DFT results

## cubic CoZrLiGe [No. 216], neutral germanium antisite on the lithium site, supercell size: 32 atoms
TM results
net spin magnetisation per cell: 1 μB
maximum local spin moment: 0.158 μB

## CaZn3Al [I4mm], (100) surface, 6.2 Å film
SOGGA results
remark: doubtful: it includes the strain energy of another functional's geometry
γ_surf: 1.1 J/m²

## Ta2W3S9Se [R3m], neutral W vacancy (site 3 of 3), 45-atom cell
HSE06 results
DOS near EF (about ±0.4 eV): 0.251 states/eV per atom

## monoclinic Al₂In₂NP₃ [No. 8]
r²SCAN results
average volume per atom: 20 Å³/atom

## orthorhombic calcium dihydride
r²SCAN results
unit-cell edge length a: 5.899 Å
cell length b: 3.561 Å
unit cell dimension c: 6.776 Å
experimental value: a = 5.97, b = 3.602, c = 6.834 Å (150 K, diffraction, on the paper's own axes)

## monoclinic Mo₂Nb₆Ta [No. 12], (100) slab, film thickness 9.7 Å
PBEsol results
γ_surf: 3.1 J/m²

## tetragonal ZnCuMg₄ [No. 97], (100) slab, film thickness 9.8 Å
mBEEF results
remark: doubtful
DOS near EF (about ±0.2 eV): 0.481 states/eV per atom

## monoclinic HgCdBeTe₃ [No. 8], neutral interstitial hydrogen atom, supercell size: 36 atoms
r²SCAN results
maximum host-atom displacement Δr_max: 0.472 Å

## C11b PdTi₂
LDA results
DOS near EF (about ±0.4 eV): 0.751 states/eV per atom

## cubic AlOsMoLi [No. 216], (110) slab, film thickness 8.5 Å
r2SCAN+SOC results
γ_surf: 2.4 J/m²

## V3B2 [P4/mbm], (100) surface, 8.5 Å film
PET-OMat-S (machine-learned potential) results
γ_surf: 3.8 J/m²

## hexagonal Sc₂As [No. 189], (10-10) slab, film thickness 6.3 Å
MS-PBEl results
computed electronic band gap: 0.0 eV

## tetragonal IrCs₂FCl₅ [No. 107], (100) slab, film thickness 10.7 Å
HSE03 results
remark: doubtful: this k-mesh is coarse for a metal
electron affinity: 6.0 eV

## orthorhombic TiSb₂P₂ [No. 38]
PBEsol results
DOS near EF (about ±0.4 eV): 0.474 states/eV per atom
Voigt–Reuss–Hill shear modulus: 36.40 GPa
E_Hill: 94.47 GPa
maximum phonon frequency at Γ (simulation cell): 333.5 cm-1
Hill-averaged Poisson ratio: 0.298
longitudinal sound velocity vl (polycrystalline): 4.744 km/s

## monoclinic MoWNbSe₆ [No. 8], 2D form, thickness 1 layer
rVV10 results
DOS near EF (about ±0.2 eV): 0.546 states/eV per atom

## tetragonal InCu₂Pt₉ [No. 123], neutral vacant platinum site (site 3 of 4), 24-atom host supercell, chemical potentials taken from the elemental phases
MS2 results
remark: doubtful: it includes the strain energy of another functional's geometry
defect formation energy: 2.1 eV